Task: estimate the HSEsol result for BaSr2Sc2O6(101) surface (I4/mmm, No. 139) (t_film = 8.0 Å).
Answer: electron affinity 1.2 eV

Task: estimate the WC result for ordered Mg0.2Cd0.4Hg0.4Se(100) surface (I-4m2, No. 119) (t_film = 4.3 Å).
Answer: electron affinity 3.9 eV

Task: estimate the MS2 result for ordered AgCl0.5Br0.5(110) surface (I-42d, No. 122) (t_film = 8.5 Å).
Answer: electron affinity 4.7 eV

Q: What does HISS give for a (11-20) surface slab of FrCrSe2 (approximately 8 Å thick, indexed in the unit cell of the ordered structure)?
A: The electron affinity is 2.6 eV.

Task: estimate the DFT-HSE06 result for potassium sulfhydrate(100) surface (Cmcm, No. 63) (t_film = 7.0 Å).
Answer: electron affinity 1.1 eV

Task: estimate the HSE12 result for Ag2Cr2SiS6(010) surface (C2/m, No. 12) (t_film = 5.1 Å) (remark: not the ground state).
Answer: electron affinity 4.7 eV

Q: What does N12 give for the (010) surface of LaTl5Te4 (C2/m) (6.9 Å film)?
A: The electron affinity is 3.1 eV.

Q: What does HSE12 give for a two-dimensional structure of bismuth selenide iodide (P21/m, No. 11) (1-layer)?
A: The electron affinity is 4.3 eV.
Experiment gives BiSeI (Pnma) an electron affinity of 4.1 eV (film, UPS ionisation energy minus the measured optical gap).

Task: estimate the DFT (LDA) result for ordered Cs0.6Rb0.4I(100) surface (C2/m, No. 12) (t_film = 22.9 Å).
Answer: electron affinity 2.2 eV

Task: estimate the WC result for Rb4GaI5(100) surface (I4, No. 79) (t_film = 11.2 Å).
Answer: electron affinity 1.5 eV

Task: estimate the DFT-r2SCAN result for BeZn2Se2Te(11-20) surface (P3m1, No. 156) (t_film = 4.0 Å).
Answer: electron affinity 2.9 eV

Task: estimate the N12-SX result for the (001) surface of IrPTe (P21/c) (12.1 Å film).
Answer: electron affinity 4.3 eV